First-principles data

Crystal & Space group & Case & Functional & Result & measured \\
\hline
HfTiIr2 & Pmmm & 3 + 3 superlattice & SevenNet-l3i5 (machine-learned potential) & formation energy -0.88 eV/atom & - \\
MgSiAsP & P-4 & 2 + 2 superlattice & PBEsol+D3(BJ) & theoretical band gap 1.22 eV & - \\
L12 TiZn$_3$ & Pm$\bar{3}$m, cubic & - & PET-OMat-S (machine-learned potential) & formation energy -0.21 eV/atom & - \\
Ag$_2$BiSb & Pmma, orthorhombic & 1 + 1 superlattice & mBEEF & refractive index at 193 nm 0.893; extinction coefficient at 193 nm 1.853 & - \\
TaTiMn$_4$B$_2$ & Amm2, orthorhombic & 1 + 1 superlattice & mBEEF & magnetic moment 0.32 μB/atom & - \\
BaPtGaGe$_2$ & I4mm, tetragonal & - & OFR2 & density of states within about 0.4 eV of the Fermi level 0.347 states/eV per atom & - \\
HfZrB$_4$ & P6/mmm, hexagonal & 2 + 2 superlattice & HSE06 hybrid DFT & elastic constant C33 474.8 GPa; elastic constant C44 275.7 GPa; Poisson's ratio (Hill average) 0.122; longitudinal speed of sound in a polycrystal 8.348 km/s; transverse speed of sound in a polycrystal 5.478 km/s; elastic Debye temperature 828.9 K & - \\
TaTi & P$\bar{3}$m1, trigonal & 4 + 4 superlattice & EAM (force field) & volume 17.8 Å³/atom & - \\
LuSe$_2$ & P4/nmm, tetragonal & - & r2SCAN meta-GGA & density of states within about 0.4 eV of the Fermi level 0.133 states/eV per atom & - \\
ScGaGeTe & P2/m, monoclinic & 1 + 1 superlattice & WC & density of states within about 0.4 eV of the Fermi level 0.439 states/eV per atom & - \\
LaGdTa$_2$O$_8$ & P$\bar{1}$, triclinic & 2 + 2 superlattice & HSE06 hybrid DFT & magnetic moment 0.58 μB/atom & - \\
ZnHgAs2P2 & C2 & 1 + 1 superlattice & r2SCAN meta-GGA & volume 22.0 Å³/atom & - \\
Ti$_6$AlSn & P$\bar{6}$m2, hexagonal & 1 + 1 superlattice & SevenNet-0 (machine-learned potential) & elastic Debye temperature 231.3 K & - \\
Sr2Ag2Pd2ZnGe3 & P2 & 2 + 2 superlattice & HSE03 & volume 21.0 Å³/atom & - \\
MnCo$_3$ & P4/mmm, tetragonal & - & BLYP & magnetic moment 1.99 μB/atom & Co0.75Mn0.25 (alloy, Fm-3m): saturation moment per atom 0.5 μB (magnetisation) \\
LaPtGe2 & Cmcm & - & SevenNet-l3i5 (machine-learned potential) & bulk modulus 90 GPa & - \\